First-principles data

Measurements on ZrRh3 (Pm-3m) find a volume of 15.06 Å³/atom (diffraction). L12 ZrRh3 [Pm-3m] was studied in vdW-DF2, where its cell volume per atom equals 16.8 Å³ per atom. In experiments on CoBr2 (P-3m1), the bulk modulus is 24.9 GPa. CdI2-type CoBr2 was studied in LAK, Reuss's bound, as under hydrostatic pressure, where its bulk modulus equals 20 GPa. Measurements on Ga2SnGeS6 (Fdd2) find a = 7.229, b = 45.366, c = 11.607 Å (298 K, diffraction, on the paper's own axes). Ga2SnGeS6 [Fdd2, no. 43] was studied in r²SCAN0, where its a-axis lattice constant equals 7.190 Å, its b equals 45.585 Å and its length of lattice vector c equals 11.822 Å. Experimentally, Ba3MgSb2O9 (P63/mmc) has a volume of 14.21 Å³/atom (diffraction). Within r²SCAN+rVV10, Ba3MgSb2O9 [P63/mmc] is found to have a cell volume per atom of 14.2 Å³ per atom. In the lab, CaO (Fm-3m) shows a static permittivity of 12 (NaCl type). CaO was studied in PBE+D3, where its ε(0) equals 15.3. In experiments on RuGa (Pm-3m), a = 3.01 Å (CsCl type). Within r²SCAN+D4, B2 RuGa [Pm-3m] is found to have an a-axis lattice constant of 2.990 Å. Experiment gives PbCrO4 (P21/c) a formation enthalpy of -225.2 kcal/mol (single crystal, 298 K). PbCrO4 [P21/c] was studied in PBE+U, where its ΔH_f equals -1.76 eV atom⁻¹. In experiments on Ba3Ho2P4S16 (Pbcn), a = 19.088, b = 10.248, c = 12.565 Å (293 K, diffraction, on the paper's own axes). Ba3Ho2P4S16 [Pbcn] was studied in rVV10, where its a-axis lattice constant equals 19.207 Å, its b equals 10.295 Å and its length of lattice vector c equals 12.678 Å. Experiment gives Bi4Ge3O12 (I-43d) a band gap of 4.1 eV (eulytite, 298 K, approximate value). Within HSE06, Bi4Ge3O12 [I-43d, no. 220] is found to have a calculated E_gap of 4.99 eV. Within rVV10, YCd4O(BO3)3 [Cm, no. 8] is found to have an a-axis lattice constant of 8.009 Å, a b of 15.921 Å, a length of lattice vector c of 3.526 Å and a lattice angle β of 99.89 degrees. As measured, ScAg (Pm-3m) has a = 3.412 Å (experimental lattice constant quoted from earlier work). B2 ScAg [Pm-3m] was studied in r²SCANh, where its a-axis lattice constant equals 3.415 Å. Experimentally, KOs2O6 (Fd-3m) has a band gap of 0 eV (a metal, no gap). Within HSE06, corrected for spin-orbit coupling, beta-pyrochlore KOs2O6 is found to have a calculated E_gap of 0.00 eV. Ti3SiC2 MAX phase was studied in revPBE, where its net magnetic moment μ equals 0.00 μ_B/atom. When Ga4SnSe7 (Pc) is measured, the band gap is 2.55 eV. Within optB86b-vdW, Ga4SnSe7 [Pc, no. 7] is found to have a calculated minimum direct energy gap of 1.63 eV. Experimentally, PbS (Fm-3m) has a bulk modulus of 62.8 GPa (rocksalt (B1)). B1 PbS was studied in r²SCAN+D3, where its bulk modulus equals 60 GPa. When CeS (Fm-3m) is measured, the ordered moment is 0.57 μB (for Ce). CeS [Fm-3m] was studied in B3LYP, where its Ce spin magnetic moment m_s equals 1.04 Bohr magnetons. triclinic CuWO4 [P-1] (on the r2SCAN structure) was studied in r²SCAN0, where its calculated minimum direct energy gap equals 4.96 eV. Measurements on TiAg (P4/nmm) find a = 2.903 Å. Within rev-vdW-DF2, B11 TiAg [P4/nmm, no. 129] is found to have an a-axis lattice constant of 2.896 Å and a length of lattice vector c of 8.115 Å. In the lab, Na3Sn2ClF6 (R-3c) shows a = 5.741, c = 43.503 Å (296 K, X-ray diffraction). Within PBE, Na3Sn2ClF6 [R-3c, no. 167] is found to have an a-axis lattice constant of 5.853 Å and a length of lattice vector c of 44.887 Å. Experiment gives Be4Si2O7(OH)2 (Cmc21) a = 8.713, b = 15.268, c = 4.568 Å (diffraction, on the paper's own axes). bertrandite (Be4Si2O7(OH)2) was studied in MS2, where its a-axis lattice constant equals 8.691 Å, its b equals 15.210 Å and its length of lattice vector c equals 4.558 Å. α-CuN3 (at the r²SCAN equilibrium geometry) was studied in r²SCAN with independent particles and HSE06's gap, where its high-frequency relative permittivity equals 5.49. As measured, YAl2 (Fd-3m) has a bulk modulus of 80 GPa. C15 YAl2 was studied in LDA, where its bulk modulus equals 89 GPa. Experiment gives AgF (Fm-3m) a volume of 14.89 Å³/atom (diffraction). Within HSE06, rock-salt AgF is found to have a cell volume per atom of 15.6 Å³ per atom. Experiment gives BiVO4 (I41/a) a = 5.147, c = 11.722 Å (tetragonal scheelite type). Within PBE0, tetragonal scheelite BiVO4 [I41/a] is found to have an a-axis lattice constant of 5.108 Å and a length of lattice vector c of 11.635 Å. Within vdW-DF-cx, Ca2CuO3 [Immm, no. 71] (remark: in its own antiferromagnetic order) is found to have a net magnetic moment μ of 0.00 μ_B/atom. Within BEEF-vdW, with its ensemble's spread, TaNi3 [P21/m] is found to have a ΔH_f of -0.34 eV atom⁻¹. In experiments on Na3VB6O13 (P212121), a = 7.736, b = 10.188, c = 12.57 Å (273 K, diffraction, on the paper's own axes). Na3VB6O13 [P212121, no. 19] was studied in vdW-DF2, where its a-axis lattice constant equals 7.751 Å, its b equals 10.385 Å and its length of lattice vector c equals 12.727 Å. Measurements on KZn4(BO3)3 (P2/c) find a volume of 12.70 Å³/atom (diffraction). KZn4(BO3)3 [P2/c, no. 13] was studied in AM05, where its cell volume per atom equals 12.9 Å³ per atom. Within HSE06, perovskite KZnF3 [Pm-3m] is found to have a ΔH_f of -2.71 eV atom⁻¹. Within LDA, chalcopyrite CdSnAs2 is found to have a bulk modulus of 59 GPa. When Cr3Si (Pm-3n) is measured, the volume is 11.81 Å³/atom (diffraction). Cr3Si [Pm-3n] was studied in revTPSS, where its cell volume per atom equals 11.2 Å³ per atom. C15 Laves phase CeIr2 was studied in r²SCANh, where its cell volume per atom equals 18.5 Å³ per atom.